PET-MAD-S 1.6 (machine-learned potential) predicts that In2PSb (P-4m2) has a volume of 30.1 Å³/atom. MACE-MPA-0+D3(BJ) (machine-learned potential) predicts that anti-Ruddlesden–Popper Ca4As2O (I4/mmm) has a formation energy of -1.84 eV/atom. PET-OMAD-S (machine-learned potential) gives As2 Mg3 P2 Sb2 (Cmm2) (1/1 SL) a formation energy of -0.10 eV/atom. PBE+D3(BJ) gives Ca1 Cd2 Cl8 Mg1 (P2/m) (1/1 SL) a mean distance from Mg to its 6 nearest neighbours of 2.550 Å and a mean distance from Ca to its 6 nearest neighbours of 2.705 Å. r²SCAN predicts that a two-dimensional structure of Bi2 Se2 Te1 (two monolayers in the same orientation, selenium above tellurium) has an electron affinity of 4.73 eV. LDA (VWN)+SOC gives a two-dimensional structure of Ge1 Se2 (two monolayers stacked with a 180° twist, selenium above selenium) a density of states within about 0.2 eV of the Fermi level of 0.337 states/eV per atom. PBEsol gives La2MnCoSiGe (Pm) (2 + 2 superlattice) a largest spin moment on one atom of 1.992 μB. PBE+D3 predicts that a two-dimensional structure of Ga2 Se1 Te1 (remark: doubtful: it includes the strain energy of another functional's geometry) has a formation energy of -0.41 eV/atom. PBE+D3(BJ) gives a sheet of TiSeTe (two layers, parallel, Se over Se) a density of states within about 0.2 eV of the Fermi level of 0.426 states/eV per atom and a binding energy of the two layers of 0.553 J/m². PBEsol gives Ge3 Se2 Sn1 Te2 (Cm) (4/4 SL) a volume of 25.1 Å³/atom. PBEsol predicts that MnFePtNi (R3m) (remark: not the ground state) has a lattice constant a of 2.671 Å, a lattice constant c of 24.67 Å, a density of 11.92 g/cm³, a mean distance to the nearest neighbour of 2.510 Å and a mean distance from Ni to its 12 nearest neighbours of 2.607 Å. PBE predicts that rock-salt CdS has a volume of 20.8 Å³/atom. In experiments on CdS (F-43m), the volume is 24.81 Å³/atom (diffraction). MACE-MPA-0 (machine-learned potential) gives Cr1 Mo1 N4 W2 (P-6m2) (2/2 SL) a formation energy of -0.35 eV/atom. PBE gives Hf1 O4 Zr1 (I-4m2) (1/1 SL) a volume of 14.4 Å³/atom. LDA predicts that Ge1 Ni1 Ru1 Si1 (Pm) has a volume of 13.0 Å³/atom. MACE-MPA-0 (machine-learned potential) predicts that Ag2 Al1 Ga1 O4 (P-3m1) has an elastic constant C44 of 29.23 GPa, a Poisson's ratio (Hill average) of 0.317, a longitudinal speed of sound in a polycrystal of 5.948 km/s, a transverse speed of sound in a polycrystal of 3.081 km/s and an elastic Debye temperature of 448.3 K. WC predicts that AlAg (P4/mmm) (1 + 1 superlattice) has a resistivity times mean free path, ρλ (along c) of 8.218 10⁻¹⁶ Ω m². r2SCAN+rVV10 gives a two-dimensional structure of Al1 Cd1 In1 S4 (two monolayers stacked with a 180° twist, sulfur above sulfur) (remark: doubtful) an ionization energy of 5.26 eV. PBE predicts that Pb1 Sn1 (P4/mmm) (3/3 SL) has a density of 8.995 g/cm³, a mean distance to the nearest neighbour of 3.439 Å, a lattice constant a of 3.521 Å, a lattice constant c of 14.56 Å, a mean distance from Pb to its 12 nearest neighbours of 3.534 Å and a mean distance from Sn to its 12 nearest neighbours of 3.450 Å. r²SCAN predicts that a two-dimensional structure of Pb1 Se1 (remark: doubtful) has an electron affinity of 4.30 eV. SevenNet-0+D3(BJ) (machine-learned potential) gives Al1 Ga1 N2 (P3m1) (2/2 SL) a volume of 10.9 Å³/atom. LDA predicts that Fe1 Hf1 Ni1 (Imma) (1/1 SL) has a net magnetic moment of 0.48 μB/atom. PBE gives Pd1 Pt1 Sr1 (Imma) (1/1 SL) a volume of 20.6 Å³/atom. MACE-MPA-0 (machine-learned potential) predicts that alpha-Ti (P63/mmc) has a volume of 17.3 Å³/atom. As measured, it has a volume of 17.66 Å³/atom (diffraction). HSE06 predicts that a sheet of WSSe (two layers, turned 180°, Se over a hollow) (remark: doubtful) has an electron affinity of 4.42 eV. LDA gives a two-dimensional structure of Se2 W1 (bilayer, 180° twist, Se on top of W) an ionization energy of 5.20 eV. PBE predicts that Ge4 Ni1 Pd1 Pt2 (P21) (2/2 SL) has a formation energy of -0.42 eV/atom. PBE predicts that NiPd (P4/mmm) (3 + 3 superlattice) has a volume of 13.2 Å³/atom. r²SCAN gives As1 C1 V2 (P63/mmc) a calculated band gap of 0.00 eV. As measured, it has a band gap of 0 eV (MAX phase, a metal, no gap). PBE+D3(BJ) predicts that a two-dimensional structure of Se2 Sn1 (bilayer, parallel stacking, Se above subsurface Se) has an electron affinity of 5.29 eV. optB86b-vdW gives a two-dimensional structure of Hf1 S1 Te1 (bilayer, 180° twist, Te on top of Hf) a calculated band gap of 0.00 eV. PBE+D3(BJ) predicts that CaCdCl4 (C2/m) (remark: doubtful) has a hole mass (harmonic mean over directions) of 1.515 m_e.